First-principles data

According to r2SCAN, VRuRh6Ir (No. 42) has an energy width of the hyperbolic regime of 0.00 eV, a C* (CIE L*C*h) of 1, a lightness index L* of 90, an a* (CIE 1976 L*a*b*) of 1, a b* of 1 and a lowest of the three principal plasma energies of 4.19 eV. At the r2SCAN level, MnCo3 (P4/mmm) shows a G of 112 GPa and a Young's modulus of 279 GPa. According to r2SCAN+rVV10, 3R-CuInO2 has a total magnetic moment per atom of 0.00 Bohr magnetons per atom. At the HSE06 level, Y2ZrO5 (No. 63) shows a calculated smallest direct gap of 5.95 eV and a bandgap calculated with spin–orbit coupling (SOC) of 5.85 eV. According to r2SCAN, ScTi2N3 (No. 71) has a density ρ of 5.05 g/cc, an energy above the convex hull of competing phases of 18 meV per atom, a cohesive energy Ec of 6.63 eV atom⁻¹ and a DOS(EF) of 0.34 per eV per atom. At the LDA level, NbC8 (P6/mmm) shows a compression modulus of 255 GPa. According to Boltzmann equation in the hybrid HSE06, thortveitite-type Sc2Si2O7 (temperature: 300) has a mean phonon thermal conductivity at 300 K from Boltzmann transport with the HSE06 hybrid functional of 10.10 W/(m K), a smallest principal value of the HSE06 BTE lattice thermal conductivity tensor at 300 K of 9.06 W/(m K), a lattice thermal conductivity anisotropy ratio κ_max/κ_min at 300 K (BTE, HSE06) of 1.23, an avg. phonon linewidth/frequency (300 K, BTE, HSE06) of 1.73 % and a HSE06 BTE fraction of phonon thermal conductivity arising from intermode tunneling at 300 K of 4.15 %. When it is measured, the thermal conductivity is 9.3 W/(m K) (polycrystal, 295 K, steady-state thermoreflectance). According to r2SCAN, YCuGa6 (No. 123) has a density ρ of 6.64 g/cc, an energy above the convex hull of competing phases of 23 meV per atom, a cohesive energy Ec of 3.45 eV atom⁻¹ and a DOS(EF) of 0.17 per eV per atom. According to Boltzmann equation in PET-MAD, on a structure that the potential relaxed and DFT didn't, PtSiS (No. 29) (temperature: 300) has a mean lattice thermal conductivity κL at 300 K (BTE, machine learning potential) of 36.25 W/(m K), a MLIP-BTE lattice thermal conductivity κL in the best-conducting direction at 300 K of 41.66 W/(m K), a Boltzmann-transport lattice thermal conductivity κl along the poorest-conducting direction at 300 K from a machine-learned force field of 26.80 W/(m K), a κL anisotropy (max/min) at 300 K from the phonon BTE with an ML potential of 1.55, a Tr(κL)/3 of the isotope-pure crystal at 300 K from the phonon Boltzmann equation with an ML interatomic potential of 37.43 W/(m K) and a phonon ⟨Γ/ω⟩ at 300 K (MLIP, BTE) of 0.26 %. At the the Boltzmann equation for a metal (r2SCAN, scaled by Ziman's formula, with PBEsol's spin-orbit correction) level, purple gold (AuAl2) (spin-orbit: if heavy) shows a Ziman resistivity ρe-ph at T = 77 K (r²SCAN plus SOC correction, if any) of 0.86 μΩ·cm. At the r2SCAN level, LiGa3 (P42/mnm) shows a total magnetic moment per atom of 0.00 Bohr magnetons per atom. At the PBEsol, on the structure from r2SCAN+U level, NiNb2O6 (No. 14) shows an ε∞ (PBEsol) of 7.45. At the r2SCAN+rVV10 level, K2InGaSn4 (No. 19) shows a heat of formation of -0.27 eV atom⁻¹. According to r2SCAN, the (120) surface of BC2P (Pna21) has a γ_surf of 2.22 J/m². At the Boltzmann equation in the hybrid HSE06 level, 2H-YCuO2 (temperature: 300) shows a directionally averaged HSE06 κL at 300 K of 28.1 W/(m K), a smallest principal value of the HSE06 BTE lattice thermal conductivity tensor at 300 K of 23.32 W/(m K), a lattice thermal conductivity anisotropy ratio κ_max/κ_min at 300 K (BTE, HSE06) of 1.61, an avg. phonon linewidth/frequency (300 K, BTE, HSE06) of 1.53 % and a HSE06 BTE fraction of phonon thermal conductivity arising from intermode tunneling at 300 K of 0.48 %. According to HSE06, Ba2TiPoO6 (No. 146) has a calculated smallest direct gap of 3.83 eV and a density ρ of 6.98 g/cc. At the HSEsol level, AgAuBr2 (No. 12) shows a static dielectric constant κ of 6.9. At the r2SCAN level, RuPtAl2 (No. 123) shows a calculated electronic band gap of 0.00 eV. At the r2SCAN level, the (10-10) surface of In3O3(BO3) (P63/m) shows an ionization potential (IP) of 6.77 eV. According to r2SCAN, BiRh3S6 (P-31c) has a compression modulus of 73 GPa. According to r2SCAN, TaWB2 (No. 74) has a cell volume per atom of 10.8 Å3/atom. According to G0W0 from r2SCAN, SbP (No. 225) has a hot-electron lifetime at 2 eV (G0W0) of 11.9 fs, a G0W0 electron inelastic mean free path at 2 eV of 19.5 nm, a G0W0 electron inelastic mean free path at 5 eV of 2.9 nm, a G0W0 hole lifetime at 2 eV of 12.6 fs and a G0W0 hole inelastic mean free path at 2 eV of 15.5 nm. At the r2SCAN+D4 level, Pt5Te6 (No. 166) shows a total magnetic moment per atom of 0.00 Bohr magnetons per atom. At the r2SCAN level, GaAl2C (P3m1) shows a total magnetic moment per atom of 0.00 Bohr magnetons per atom. At the r2SCAN+rVV10 level, LiInSeS (No. 216) shows a G of 36 GPa and a Young's modulus of 89 GPa. At the HSE06 with spin-orbit coupling where it matters, averaged at 300 K, over all directions level, ZnAl2SnN4 (No. 111) shows a HSE06 mean hole effective mass mh* of 1.07 m₀. According to r2SCAN+U, V4Mo2O15 (No. 12) has a total magnetic moment per atom of 0.00 Bohr magnetons per atom. At the r2SCAN with the coupling to phonons level, TmTa3B8 (No. 191) shows a r2SCAN Sommerfeld coefficient of 8.26 mJ/(mol K²). According to r2SCAN+U, Cu2FeAlO4 (No. 13) has a calculated smallest direct gap of 1.56 eV. At the r2SCAN+rVV10 level, Rb2Hg6S7 (No. 102) shows a total magnetic moment per atom of 0.00 Bohr magnetons per atom. According to HSE06, on the structure from r2SCAN, of the electrons alone, at long wavelengths, Na3Mg6Al(PO4)6 (No. 167) has a refractive index n (HSE06) of 1.627 and a birefringence Δn calculated with HSE06 of 0.017. According to strained cells' stresses (r2SCAN), InO (No. 139) (temperature: 900, bands: hse06, carriers: electrons, doping: 19) has a longitudinal elastic modulus (AMSET input) of 133 GPa.